Simulation summary

Calculations on Zn$_{4}$SeS$_{2}$Te (#8) with DFT-r2SCAN yield a density of 4.905 g/cm³, a mean distance to the nearest neighbour of 2.391 Å, a lattice constant a of 14.80 Å, a lattice constant b of 3.990 Å, a lattice constant c of 6.893 Å and a β of the conventional cell of 117.7 °. With DD-PBE0, we obtain for YCuOSe (#129) (external pressure of 7.5 GPa) a calculated band gap of 2.7 eV. In the lab, YCuOSe (P4/nmm) at ambient pressure shows an optical gap of 2.58 eV (polycrystal, bulk). Calculations on GaPSe$_{4}$ (#112) (external pressure of 0.5 GPa) with PET-OMat-S+D3(BJ) (machine-learned potential) yield a volume of 26 Å³/atom. Calculations on AuGeTe$_{4}$ (#12) (ε$_{biax}$ = +1.2% in the (010) plane) with BEEF-vdW yield a volume of 29 Å³/atom. With DFT-PBEsol, we obtain for LiTlMoF$_{6}$ (#149) a volume of 17 Å³/atom. Calculations on Na3Bi2SbTe6 (C2/m) with DFT (LDA) (remark: doubtful: it includes the strain energy of another functional's geometry) yield an energy of mixing from NaBiTe2 and NaSbTe2 in the R-3m structure of 0.721 meV/atom. Calculations on Zn6Te5O (Pm) with DFT-HSE06 yield a calculated smallest direct gap of 0.399 eV and a hole mass (harmonic mean over directions) of 0.237 m_e. Calculations on CsKPdI3Cl (Pm) with DFT-PBEsol (remark: doubtful) yield a mean electronic relative permittivity of 3.582 and a long-wavelength refractive index (mean over directions) of 1.893. With DFT-r2SCAN, we obtain for InGa$_{3}$Al$_{4}$P$_{8}$ (#160) a mean electron mass of 0.36 m_e. With DD-r²SCANH, we obtain for Pb$_{2}$TeBrCl (#12) a calculated band gap of 2.7 eV. With DFT (LDA), we obtain for TlMgInI$_{2}$Br$_{4}$ (#5) (remark: doubtful: it relaxed to a cell whose proportions differ from the given one's by over 8%) an energy of formation of -1.4 eV/atom. With N12, we obtain for zinc-blende cadmium selenide (#216) (+1.5% [110] uniaxial strain) a volume of 29 Å³/atom. Experimentally, unstrained CdSe (P63mc) has a volume of 28.05 Å³/atom (diffraction). Calculations on Cu2SiS2Te (Imm2) with DFT-PBEsol (remark: doubtful) yield a static permittivity of 12. Calculations on Ca$_{2}$LaNbO$_{6}$ (#12) with r²SCAN+D3(BJ)-ATM yield a volume of 14 Å³/atom. Calculations on Au$_{2}$AgInSb (#156) with r²SCAN+SOC yield an energy of formation of 0.0 eV/atom. Calculations on IrGe2 (Fm-3m) with MS0 yield a density of states within about 0.2 eV of the Fermi level of 0.398 states/eV per atom. Calculations on chalcopyrite AGSe (+1.6% [110] uniaxial strain) with evGW0@r²SCAN yield a calculated band gap of 1.4 eV. Experimentally, unstrained AgGaSe2 (I-42d) has a band gap of 1.83 eV. Calculations on BaSrGa2Ge2 (P4mm) with SevenNet-0 (machine-learned potential) (remark: without LO-TO splitting) yield a top optical phonon of 119 cm-1. Calculations on HfCoNiSi3 (R3m) (-0.5% biaxial strain in the (0001) plane) with DFT-PBEsol yield a lowest optical phonon at the zone centre (negative if imaginary) of 115.2 cm⁻¹. With r²SCAN+rVV10, we obtain for Cu$_{2}$HfP$_{2}$ (#164) a density of states within about 0.2 eV of the Fermi level of 0.105 states/eV per atom. Calculations on Hg$_{7}$S$_{6}$Se (#160) with Stillinger-Weber (force field) (remark: without LO-TO splitting) yield a top optical phonon of 347 cm-1. With DFT-PBEsol, we obtain for CaScCu$_{2}$Pb$_{2}$ (#164) (ε$_{biax}$ = +1.5% in the (0001) plane) a volume of 22 Å³/atom. Calculations on Ca2V2O7 (P-1) (+1.5% uniaxial strain along [010]) with DFT-PBEsol (remark: without LO-TO splitting) yield a top optical phonon of 917 cm-1. With DFT-PBEsol, we obtain for MgH$_{4}$O$_{2}$Br$_{2}$ (#12) an energy of formation of -1.3 eV/atom.